Calculations on cubic CuFe2S4 (space group Fd-3m) (at 1.5 GPa) with r²SCAN yield a cell length a of 9.504 Å, a density of 4.696 g/cm^3, an average distance from each atom to its closest neighbor of 2.240 Å and a mean distance between the iron site and the 6 closest atoms of 2.285 Å.
Calculations on monoclinic LuScSi2O7 (space group C2) (at 8 GPa) with r²SCAN yield a cell length a of 6.595 Å, a lattice parameter b of 8.436 Å, a lattice constant c of 4.626 Å, a density of 5.107 g/cm^3, an average distance from each atom to its closest neighbor of 1.705 Å and a min. Lu–1NN distance of 2.157 Å.
With PBEsol, we obtain for rhombohedral PbSiGe2 (space group R3m) a cell length a of 4.162 Å, a lattice constant c of 20.80 Å, a density of 6.073 g/cm^3, an average distance from each atom to its closest neighbor of 2.480 Å, a min. Ge–1NN distance of 2.383 Å and a first-shell Ge bond distance (max.) of 2.735 Å.
With PBEsol, we obtain for orthorhombic TiTaO4 (space group Cmmm) (+0.5% biaxial strain in the (100) plane) a cell length a of 6.607 Å, a lattice parameter b of 6.781 Å, a lattice constant c of 2.999 Å, a density of 7.238 g/cm^3, an average distance from each atom to its closest neighbor of 2.002 Å and a min. Ti–1NN distance of 1.989 Å.
Calculations on L11 NiCu (space group R-3m) with PBEsol yield a cell length a of 2.472 Å, a lattice constant c of 12.21 Å, a density of 9.424 g/cm^3, an average distance from each atom to its closest neighbor of 2.472 Å and a shortest Ni–X distance (X any atom) of 2.472 Å.
Calculations on trigonal CrNiAs6P2 (space group P-31c) with PBE yield a cell length a of 6.542 Å and a lattice constant c of 9.078 Å.
Calculations on Fe3Co2Mn (space group P-3m1) with PBEsol yield a cell length a of 3.954 Å, a lattice constant c of 4.842 Å, a density of 8.622 g/cm^3, an average distance from each atom to its closest neighbor of 2.418 Å, a min. Co–1NN distance of 2.416 Å and a first-shell Co bond distance (max.) of 2.425 Å.
Calculations on orthorhombic Si2N2O (space group Cmc21) (at 10 GPa) with PBE yield a cell length a of 8.751 Å, a lattice parameter b of 5.336 Å, a lattice constant c of 4.773 Å, a density of 2.985 g/cm^3, an average distance from each atom to its closest neighbor of 1.662 Å and a min. N–1NN distance of 1.712 Å. Experimentally, Si2N2O (Cmc21) has a = 8.871, b = 5.491, c = 4.85 Å (diffraction, on the paper's own axes). Experimentally, Si2N2O (orthorhombic, Cmc21) at ambient pressure has a density of 2.81 g/cm³ (theoretical (full) density).